First-principles data

When Sr2RhGa in #160 is calculated with SevenNet-l3i5 (machine-learned potential), the single-crystal elastic constant C44 is 2.53 GPa, the VRH Poisson's ratio is 0.362, the aggregate compressional wave velocity V_P is 2.456 km s⁻¹, the shear sound speed (polycrystalline) is 1.141 km s⁻¹ and the Debye temperature Θ_D from the average sound velocity is 117.8 K.
When PtIrSi in #129 is calculated with optB86b-vdW, the electronic density of states near the Fermi level (within about 0.2 eV) is 0.501 states/eV per atom.
When AuAlS2 in #84 is calculated with rev-vdW-DF2, the aggregate compressional wave velocity V_P is 2.460 km s⁻¹, the shear sound speed (polycrystalline) is 1.399 km s⁻¹ and the Debye temperature Θ_D from the average sound velocity is 158.0 K.
We ran GGA-PBEsol on NaPtPS4 in #140 (at 1 GPa) and found that its average volume per atom is 22.0 Å3/atom.
We ran r²SCAN on AlB2 in #191 and found that its average volume per atom is 8.5 Å3/atom.
We ran GGA-PBEsol on Ga2Al3N3P2 in R3m and found that its E_form is -0.59 eV atom⁻¹.
We ran r²SCAN on Rb2HfCl2I4 in #12 (-1% strain applied along the [100] axis) and found that its calculated band gap is 2.71 eV.
When WSi2 in Fmmm is calculated with vdW-DF3-opt1, the electronic density of states near the Fermi level (within about 0.4 eV) is 0.131 states/eV per atom.
When Ti4Zn in #139 (under biaxial strain of -1.2% in the (100) plane) is calculated with AM05, the average volume per atom is 15.8 Å3/atom.
We ran HSE on Na2Ba2BiSb in #115 and found that its calculated band gap is 1.50 eV.
We ran SevenNet-0 (machine-learned potential) on HfSc3Ir2 in #42 and found that its K_0 is 110 GPa.
We ran PBEsol+DMFT on TiSnTe in #129 (using the ZrSnTe cell parameters) and found that its max. long-lived d moment (PM state) is 0.218 μB, its largest instantaneous d-shell magnetic moment is 1.667 μB and its mass enhancement m*/m is 1.265.
When MgAcGeBr in #166 is calculated with r2SCAN+D3(BJ), the calculated band gap is 1.17 eV.
When GaCl in Cmcm (+0.8% uniaxial strain along [001]) is calculated with r2SCAN+D3(BJ) (remark: doubtful: it relaxed to a cell whose proportions differ from the given one's by over 8%), the E_strain is 0.299 meV/atom and the tension-positive uniaxial stress is 0.573 GPa.
When ZrTiCo2Cu2In2 in P-4m2 (-1.6% biaxial strain in the (110) plane) is calculated with HSE12s+SOC, the average volume per atom is 15.4 Å3/atom.
We ran DFT-LDA on infinite-layer CaCuO2 (+0.75% strain applied along the [110] axis) and found that its wavenumber of the lowest-lying optical phonon at the Brillouin zone centre (negative if imaginary) is 151.2 cm⁻¹.
When TiGeO4 in #119 (under biaxial strain of -1.2% in the (110) plane) is calculated with GGA-PBEsol, the E_strain is 2.535 meV/atom and the avg. in-plane stress (+ = tension) is -3.084 GPa.
We ran r²SCAN on InGaAl4P6 in #156 (under biaxial strain of -3% in the (0001) plane) and found that its wavenumber of the lowest-lying optical phonon at the Brillouin zone centre (negative if imaginary) is 46.51 cm⁻¹, its mean electronic dielectric constant ε_∞ is 7.950, its polarization-averaged long-wavelength refractive index is 2.820 and its Δn (n_e − n_o) is 0.075.
We ran r²SCAN on CsAlC2S6 in R-3 (remark: without LO-TO splitting) and found that its highest phonon wavenumber at q = 0 (without LO–TO splitting) is 904 cm⁻¹.
We ran r²SCAN on LaMnSi in #129 (using the LaMnGe cell parameters) (remark: doubtful: it relaxed to a cell whose proportions differ from the given one's by over 8%) and found that its electronic density of states near the Fermi level (within about 0.2 eV) is 0.485 states/eV per atom, its spin polarisation in the vicinity of the Fermi level is -49.53 % and its largest local magnetic moment (spin contribution) is 3.949 μB. Measurements on unstrained LaMnSi (P4/nmm) find an ordered moment of 3.27 μB (powder, for Mn, 1.4 K, neutron diffraction).
When Pt2Ge in #194 is calculated with GGA-PBEsol, the average volume per atom is 15.3 Å3/atom.
When Sr6Sb2AsBr3 in #12 is calculated with r2SCAN+D3(BJ), the directionally averaged hole effective mass (harmonic mean) is 0.667 m₀.
When Na2ThP2 in #164 (uniaxial ε_[0001] = +4.5%, ε_⊥ = 0) is calculated with LDA+SOC, the E_strain is 8.293 meV/atom and the tension-positive uniaxial stress is 2.404 GPa.
We ran PBE0+SOC on Cd2Hg3Te5 in #160 and found that its calculated band gap is 0.61 eV.